Calculated properties

Compound	Symmetry	Method	Formation energy [eV/atom]	experimental value
Ag5SbS4	Cmc21	r²SCAN	-0.18	-
Rh1 Sn2	I4/mcm, #140	PET-OMat (a learned potential that was trained on PBE), at its own relaxed structure and not DFT's	-0.41	-
FeGe(OH)6	P1	rev-vdW-DF2	-1.18	-
thallium lead iodide	Cmcm, #63	rVV10	-0.65	-
Hg7InS6Cl5	P-1	revTPSS	-0.45	-
AlB2-type scandium diboride	P6/mmm, #191	HSE06	-0.89	formation enthalpy = -307 kJ/mol (298 K, solute-solvent drop calorimetry)
Heusler Ni2HfAl	Fm-3m, #225	B3LYP	-0.68	formation enthalpy = -232.8 kJ/mol, or -0.6032 eV/atom (high-temperature direct synthesis calorimetry)
double perovskite Ca2AlNbO6	-	r²SCAN+rVV10	-3.35	-